{"compound": "Zr2VTaSi4", "space_group": "Pmmm, no. 47", "system": "at 2.5 GPa", "method": "RPBE", "calculated VBM–CBM gap [eV]": 0.0}
{"compound": "Ga2In4AsSb5", "space_group": "P3m1, no. 156", "method": "vdW-DF-C09", "volume per atom [A^3/atom]": 32}
{"compound": "EuTiGe2", "space_group": "Cmmm", "method": "PBE+U", "formation energy per atom [eV per atom]": -0.4}
{"compound": "W3HfO8", "space_group": "Immm, no. 71", "method": "DFT (LDA)", "remark": "doubtful: it includes the strain energy of another functional's geometry", "formation energy per atom [eV per atom]": -2.6}
{"compound": "Ge3Si3N8", "space_group": "P-6", "system": "+2% uniaxial strain along [0001]", "method": "optB88-vdW", "calculated smallest direct gap [eV]": 2.829}
{"compound": "fluorite ZrO2", "method": "DFT (LDA)", "frequency of the lowest Γ-point optical mode (negative values denote imaginary frequencies) [cm⁻¹]": 268.4}
{"compound": "Sn2Ge2P2IBr", "system": "nanosheet, -0.75% equibiaxial in-plane strain", "method": "DFT-PBE", "remark": "doubtful", "E_vac − E_VBM [eV]": 5.1}
{"compound": "hexagonal BN", "system": "biaxially strained by +1% in the (0001) plane", "method": "DFT-PBE", "calculated VBM–CBM gap [eV]": 3.4, "experiment": "unstrained BN (hexagonal, P63/mmc): band gap 5.97 eV (single crystal)"}
{"compound": "SnCdRb2IBr5", "space_group": "Pmmm, no. 47", "system": "same cell size and shape as Rb2PbSnIBr5", "method": "DFT-PBEsol", "DOS within ~0.2 eV of EF [states/eV per atom]": 0.017}
{"compound": "ZnB4Sn", "space_group": "Pmmm, no. 47", "method": "SevenNet-0 (machine-learned potential)", "remark": "doubtful: it relaxed to a cell whose proportions differ from the given one's by over 8%", "formation energy per atom [eV per atom]": 0.4}
{"compound": "Pt2InP", "space_group": "Pmn21", "method": "PET-OMAD-S (machine-learned potential)", "volume per atom [A^3/atom]": 17}
{"compound": "AgAlO2", "space_group": "P63/mmc", "system": "+1% biaxial strain in the (0001) plane", "method": "PBEsol+D3(BJ)", "electron band mass [m₀]": 0.50}
{"compound": "In4Al2P3As3", "space_group": "Pmm2", "system": "-1% biaxial strain in the (001) plane", "method": "DFT-PBEsol", "calculated VBM–CBM gap [eV]": 0.6}
{"compound": "NiCo2RuSi8", "space_group": "Cmmm, no. 65", "system": "biaxially strained by -1% in the (001) plane", "method": "DFT (LDA)", "DOS within ~0.4 eV of EF [states/eV per atom]": 0.332}
{"compound": "ScZrVMn", "space_group": "Pmmm", "method": "DFT-PBEsol", "remark": "not the ground state", "net spin moment [μB/atom]": 1.0}
{"compound": "Re3B", "space_group": "Cmcm, no. 63", "system": "at 10 GPa", "method": "DFT-PBEsol", "volume per atom [A^3/atom]": 12, "experiment": "Re3B (Cmcm) at ambient pressure: volume 12.21 Å³/atom (diffraction)"}
{"compound": "CaTiPd4P4", "space_group": "C2/m", "method": "DFT-r2SCAN", "DOS within ~0.2 eV of EF [states/eV per atom]": 0.388}
{"compound": "AlMgLiF6", "space_group": "P-31c, no. 163", "method": "SevenNet-0 (machine-learned potential)", "remark": "without LO-TO splitting", "highest-frequency Γ mode without LO–TO splitting [cm⁻¹]": 630}
{"compound": "Al4Ga2PAs5", "space_group": "P3m1, no. 156", "method": "PBEsol+D3(BJ)", "remark": "doubtful", "electron band mass [m₀]": 0.11}
{"compound": "Co2PdSi6", "space_group": "P-3m1", "method": "DFT-r2SCAN", "DOS within ~0.2 eV of EF [states/eV per atom]": 0.239}
{"compound": "NaPF6", "space_group": "Fm-3m, no. 225", "method": "DFT-PBEsol", "remark": "doubtful", "frequency of the lowest Γ-point optical mode (negative values denote imaginary frequencies) [cm⁻¹]": -45.56}
{"compound": "TiZr2HfO8", "space_group": "P2/m, no. 10", "system": "biaxially strained by +1% in the (001) plane", "method": "DFT-r2SCAN", "lattice parameter a [Å]": 4.832, "lattice parameter b [Å]": 3.217, "c-axis length [Å]": 9.459, "mass density [g/cc]": 6.062, "avg. NN distance rNN [Å]": 2.044, "distance from hafnium to the closest atom in its first coordination shell [Å]": 2.089}
{"compound": "NbScY2", "space_group": "Pmm2, no. 25", "method": "DFT (LDA)", "DOS within ~0.2 eV of EF [states/eV per atom]": 1.205, "Fermi-surface average of vF [10⁵ m/s]": 2.395}
{"compound": "VTiO4", "space_group": "Pnc2, no. 30", "system": "biaxially strained by -1.2% in the (100) plane", "method": "DFT-PBEsol", "net spin moment [μB/atom]": 0.2}